{"compound": "K2Na2BeP2", "space_group": "R-3m", "method": "HSE06", "computed band gap [eV]": 1.64}
{"compound": "Li2AgAs", "space_group": "Cmcm, #63", "method": "HSE06", "computed band gap [eV]": 0.47}
{"compound": "Cs3VSe4", "space_group": "Pnma, #62", "method": "HSE06", "computed band gap [eV]": 2.40}
{"compound": "zinc oxide (ZnO)", "observed": "band gap 3.37 eV (powder, 10 K, photoluminescence)", "method": "an optimally tuned hybrid with spin-orbit coupling", "computed band gap [eV]": 3.24}
{"compound": "YGa2Si2", "space_group": "P-3m1, #164", "method": "r2SCAN", "computed band gap [eV]": 0.00}
{"compound": "CsGaH4", "space_group": "F-43m, #216", "method": "r2SCAN", "computed band gap [eV]": 5.13}
{"compound": "α-silicon nitride", "observed": "optical gap 5.6 eV (powder, diffuse reflectance edge)", "method": "HSE06", "computed band gap [eV]": 6.14}
{"compound": "ScGa", "space_group": "Pm-3m, #221", "method": "r2SCAN", "computed band gap [eV]": 0.00}
{"compound": "NaNdS2", "space_group": "R-3m, #166", "method": "r2SCAN", "remark": "4f levels left out", "computed band gap [eV]": 2.53}
{"compound": "La13Sc11O36", "space_group": "P-1, #2", "method": "HSE06", "computed band gap [eV]": 5.73}
{"compound": "InSiHS", "space_group": "P21/m, #11", "method": "DD-RSH-CAM with spin-orbit coupling", "computed band gap [eV]": 1.66}
{"compound": "MgCd2TeO6", "space_group": "R3, #146", "method": "HSE06", "computed band gap [eV]": 3.16}